We ran SevenNet-0 (machine-learned potential) on Ag2CuSiSe4 (I-42m) (remark: without LO-TO splitting) and found that its highest zone-center phonon frequency is 342 cm-1. When LaGeTe$_3$ (P-31m) (on the lattice of LaSiTe3) is calculated with revM06, the calculated band gap is 2.70 eV. We ran optPBE-vdW on Ta3Co2Mo4 (P-3m1) (on the lattice of Ta3W2Mo4) and found that its net magnetic moment is 0.40 μB/atom. When GaFeMnV (F-43m) (+3.6% uniaxial strain along [111]) is calculated with DFT-r2SCAN (remark: doubtful), the net magnetic moment is 1.09 μB/atom. When unstrained GaFeMnV (alloy, disordered L2_1-type Heusler, Fe/Mn mixed 50:50, Fm-3m) is measured, the saturation moment per atom is 0.23 μB (5 K, isothermal magnetization). We ran DFT-PBEsol on Ru4AgRh3Co6 (Pm) and found that its volume is 12.6 Å³/atom. We ran PET-OMat-S (machine-learned potential) on FePd2Se2 (Ibam) (-1.6% uniaxial strain along [010]) and found that its volume is 16.1 Å³/atom. When NbFeGe$_2$ (Pmmn) (spins parallel) is calculated with WC, the largest spin moment on one atom is 2.511 μB. We ran DFT-r2SCAN on C14 Laves phase Co$_2$Ta (+2.4% biaxial strain in the (10-10) plane) and found that its density of states within about 0.4 eV of the Fermi level is 1.388 states/eV per atom, its energy relative to the unstrained cell is 20.01 meV/atom and its mean in-plane stress, positive in tension is 10.56 GPa. We ran DFT-PBEsol on Pt$_3$Fe$_8$Co (P2/m) and found that its lowest optical phonon at the zone centre (negative if imaginary) is 55.93 cm⁻¹. When monoclinic barium strontium thallium selenide BaSrTl4Se4 (No. 10) is calculated with rVV10 (remark: without LO-TO splitting), the highest zone-center phonon frequency is 142 cm-1. We ran SevenNet-0 (machine-learned potential) on PtHgF6 (R-3) (+1.6% uniaxial strain along [0001]) and found that its energy relative to the unstrained cell is 0.306 meV/atom and its uniaxial stress, positive in tension is 0.423 GPa. We ran DFT-r2SCAN on AlPdNi$_2$ (P4/mmm) (on the lattice of PdPt2Al) and found that its net magnetic moment is 0.23 μB/atom. When Al$_2$B$_4$As$_3$PSb$_2$ (Cm) (+3% uniaxial strain along [010]) is calculated with DFT-PBEsol (remark: doubtful: the gap is so narrow that the bands may be inverted), the mean electron effective mass is 0.33 m_e. When B8 beryllium selenide is calculated with DFT (LDA), the calculated band gap is 0.51 eV. When BeSe (F-43m) is measured, the band gap is 4.0 eV. When tellurium (Te) (P2$_1$2$_1$2$_1$) is calculated with rev-vdW-DF2, the density of states within about 0.4 eV of the Fermi level is 0.488 states/eV per atom. We ran DFT (LDA) on orthorhombic RuF2Cl2 (Cmmm) (remark: not the ground state) and found that its largest spin moment on one atom is 0.898 μB. We ran DFT-r2SCAN on MoTiN$_2$ (R-3m) and found that its volume is 9.8 Å³/atom. When LuCr4C4 (I4/m) is calculated with PBEsol+DMFT, the largest lasting moment of a d shell in the paramagnet is 0.282 μB, the largest instantaneous moment of a d shell is 1.866 μB and the mass enhancement of the quasiparticles is 1.277. We ran DFT (LDA) on SnPbS$_2$ (Amm2) (+1% biaxial strain in the (001) plane) and found that its calculated band gap is 0.58 eV. In the lab, unstrained SnPbS2 (Pnma) shows an optical gap of 1.05 eV. We ran MS0 on AlPt$_3$Fe$_2$ (Cmmm) (no spin) and found that its density of states within about 0.4 eV of the Fermi level is 0.929 states/eV per atom. When CuAg (P4/mmm) (+2% uniaxial strain along [100], other dimensions held) is calculated with DFT-HSE06, the density of states within about 0.2 eV of the Fermi level is 0.229 states/eV per atom. When FeNa$_6$S$_4$ (P6$_3$mc) is calculated with DFT-PBEsol, the formation energy is -0.92 eV/atom. When NbNaCs$_2$OF$_5$ (I4mm) is calculated with DFT (LDA) (remark: doubtful: it includes the strain energy of another functional's geometry), the formation energy is -3.16 eV/atom. When chalcopyrite lithium gallium selenide is calculated with DFT-HSE06, the calculated band gap is 3.19 eV. In the lab, it shows a band gap of 3.3 eV (powder, diffuse reflectance).